DFT results

Formula	Space group	System	Method	Remark	Result	experiment
Sc4InAl2N7	R-3m	at 4.5 GPa	DFT-PBEsol	-	average volume per atom 10 Å³/atom	-
Ca4AsSe2Cl	I4/mmm	-	DFT-PBEsol	doubtful	ε_∞ (isotropic average) 6.286; polarization-averaged long-wavelength refractive index 2.507	-
ZrB12	Fm-3m	-1.2% biaxial strain in the (111) plane	r2SCAN+rVV10	-	near-Fermi-level density of states (DOS, window half-width ≈ 0.4 eV) 0.094 states/eV per atom	-
monoclinic Nb₂Se₃	P2₁/m	+3% shear strain between [001] and [010]	DFT-HSE06	-	near-Fermi-level density of states (DOS, window half-width ≈ 0.2 eV) 0.274 states/eV per atom; E(ε) − E(0) 3.072 meV atom⁻¹; shearing stress 1.594 GPa	-
rhombohedral Ag₂CuAl₄	R3m	-3% biaxial strain in the (0001) plane	LAK	-	near-Fermi-level density of states (DOS, window half-width ≈ 0.2 eV) 0.259 states/eV per atom	-
cubic Kr	Fm3̄m	-	DFT-PBEsol	-	electron band mass 0.53 m0	Kr (solid, Fm-3m): electron mass 0.5 m_e (from Wannier series of methyl iodide impurity, impurity absorption spectra)
PTlF6	R-3	-	DFT-PBEsol	-	calculated density 3.398 g cm⁻³; avg. NN distance r_NN 1.773 angstrom; unit-cell edge length a 6.222 angstrom; c-axis lattice parameter 15.27 angstrom; average P-site bond length (6 nearest neighbors) 1.630 angstrom	PTlF6 (cubic, Fm-3m): density 4.6 g/cm³
hexagonal Pd₃InSn₂	P6/mmm	P6/mmm order with 60% unlike pairs	BLYP	-	calculated band gap E_g 0.0 eV	-
monoclinic Sc₂TaNbO₈	P2	-	DD-RSH-CAM	-	calculated band gap E_g 6.3 eV	-
orthorhombic ZrS₃	Cmcm	at 4.5 GPa	DFT (LDA)	doubtful	harmonic average of the effective mass of holes over crystal directions 1.428 m0	ZrS3 (P21/m) at ambient pressure: hole mass 0.49 m_e (along a, nano-ARPES)
tetragonal Hf₄MoGa	P4/mcc	-	SevenNet-0 (machine-learned potential)	-	bulk modulus B 108 GPa	-
Ni5Cu2Au2	Immm	+2% biaxial strain in the (001) plane	DFT-PBEsol	-	average volume per atom 12 Å³/atom	-